We ran SCAN on CeRu2Si2 in I4/mmm (-3% uniaxial strain along [100]) and found that its magnetic moment per atom is 0.2 μ_B/atom.

We ran PBE+D3(BJ) on WVS4 (tungsten vanadium sulfide) in P-6m2 (-3% biaxial strain parallel to (0001), zero out-of-plane strain) and found that its magnetic moment per atom is 0.1 μ_B/atom.

We ran r2SCAN meta-GGA on Sr$_{2}$Co$_{2}$O$_{5}$ in Cc, monoclinic and found that its magnetic moment per atom is 0.0 μ_B/atom.

We ran PBE+D3(BJ) on WVS2Se2 in P3m1 (under 1.5 GPa pressure) and found that its magnetic moment per atom is 0.1 μ_B/atom.

When B2 HfCo is calculated with DFT (PBE) (remark: not the ground state; doubtful), the magnetic moment per atom is 0.4 μ_B/atom.

When GaFeO$_{3}$ in R$\bar{3}$, rhombohedral (-1.5% strain applied along the [1$\bar{1}$00] axis) is calculated with DFT (PBEsol), the magnetic moment per atom is 0.0 μ_B/atom. In experiments on unstrained GaFeO3 (orthorhombic Pc2_1n, Pna21), the saturation moment per atom is 0.09 μB (ceramic, 5 K, vibrating sample magnetometry).

When Sr$_{2}$TiMnO$_{6}$ in P4/mmm, tetragonal (+4.5% shear, axes [110] and [001]) is calculated with DFT-LDA (remark: not the ground state), the magnetic moment per atom is 0.3 μ_B/atom.

We ran DFT (PBEsol) on MoVS$_{4}$ in P$\bar{6}$m2, hexagonal (biaxial ε$_{∥}$ = +1.5%, (0001) plane) and found that its magnetic moment per atom is 0.1 μ_B/atom.

When Co$_{3}$Cu$_{2}$ in P$\bar{3}$m1, trigonal (+3.6% strain applied along the [0001] axis) is calculated with r2SCAN meta-GGA, the magnetic moment per atom is 1.0 μ_B/atom.

When Mn$_{2}$SSe in C222, orthorhombic (+2.25% shear, axes [001] and [100]) is calculated with DFT (PBEsol), the magnetic moment per atom is 0.0 μ_B/atom.

We ran DFT (PBEsol) on MnFe2Ni9 in P-3m1 (+0.75% uniaxial strain along [1-100]) and found that its magnetic moment per atom is 1.2 μ_B/atom.

We ran DFT (PBE) on CoRu in R$\bar{3}$m, rhombohedral (lattice fixed to that of CoFe) and found that its magnetic moment per atom is 0.0 μ_B/atom.

When TaCrN$_{2}$ in Imm2, orthorhombic (lattice fixed to that of TaWN$_{2}$) is calculated with DFT (PBE), the magnetic moment per atom is 0.2 μ_B/atom.

When a two-dimensional crystal of CoBrCl (biaxial strain ε$_{∥}$ = +0.5%) is calculated with DFT (PBEsol), the magnetic moment per atom is 1.0 μ_B/atom.

When Cu$_{2}$BiMn$_{3}$O$_{8}$ in P31c, trigonal is calculated with r2SCAN meta-GGA, the magnetic moment per atom is 0.7 μ_B/atom.

We ran PBE+U on LiCoNiF$_{6}$ in P4$_{2}$nm, tetragonal and found that its magnetic moment per atom is 0.0 μ_B/atom.